Simulation summary

magnesium cyanamide (space group #194); HSE06 hybrid DFT; calculated energy band gap: 4.94 eV
Mg3Ir2Ag (space group P4/mmm); r2SCAN meta-GGA; calculated energy band gap: 0.00 eV
calcium pyroniobate (space group #12); HSE06 hybrid DFT; calculated energy band gap: 5.67 eV; vs expt.: Ca2Nb2O7 (phase not stated): band gap 4.3 eV (powder)
AlZnNi3La (space group #10); OFR2; calculated energy band gap: 0.00 eV
PdNa2O2 (space group #166); HSE06 hybrid DFT; calculated energy band gap: 0.00 eV
TlAgGeSe4 (space group #82), in the AgInGeSe4 lattice; r2SCAN meta-GGA; calculated energy band gap: 0.63 eV
Bi2S2Se (space group #58); HSE06 hybrid DFT; calculated energy band gap: 1.26 eV
Pb2SeTe (space group #164); DFT-LDA; calculated energy band gap: 0.84 eV; vs expt.: PbSe0.5Te0.5 (alloy, Fm-3m): band gap 0.3 eV (300 K, optical gap)
HfZrTa2Si2 (space group I4mm); HSE06 hybrid DFT; calculated energy band gap: 0.00 eV
gold(I) sulfide (space group #224), under 2 GPa; HSE06 hybrid DFT; calculated energy band gap: 2.88 eV
AuNbTiMn (space group #35); HSE06 hybrid DFT; calculated energy band gap: 0.00 eV
MgBaAsH (space group #156); HSE06 hybrid DFT; calculated energy band gap: 2.48 eV
In3GaP2As2 (space group Cm); HSE06 hybrid DFT; calculated energy band gap: 1.00 eV
Pb2Ag2S3 (space group #12); HSE06 hybrid DFT; calculated energy band gap: 1.22 eV
CdMgSeS (space group #25), under biaxial strain of -2.25% in the (001) plane; HSE06 hybrid DFT; calculated energy band gap: 1.51 eV
TlCsGeCl5Br (space group #44); mBEEF; calculated energy band gap: 2.31 eV
Cs2SnHgBr6 (space group R-3), +1.2% biaxial strain in the (0001) plane; HISS; calculated energy band gap: 1.16 eV
cooperite (platinum(II) sulfide), under biaxial strain of -2.4% in the (110) plane; SCAN+rVV10; calculated energy band gap: 0.94 eV; vs expt.: unstrained PtS (P42/mmc): band gap 0.64 eV (thermal gap)
HfLiCsF6 (space group #149); DSH; calculated energy band gap: 13.17 eV
ScLuSe2 (space group #166); HSE06 hybrid DFT; calculated energy band gap: 0.00 eV
K2NaH2F (space group Cm); GW (G0W0@r2SCAN); calculated energy band gap: 6.21 eV
ZnY2Ge3 (space group #187); HSE06 hybrid DFT; calculated energy band gap: 0.00 eV
CdHgSeTe (space group P3m1); r2SCAN+SOC; calculated energy band gap: 0.00 eV
Sn5S2SeTe2 (space group C2/m), on the lattice of Pb5S2SeTe2; SOGGA; calculated energy band gap: 0.00 eV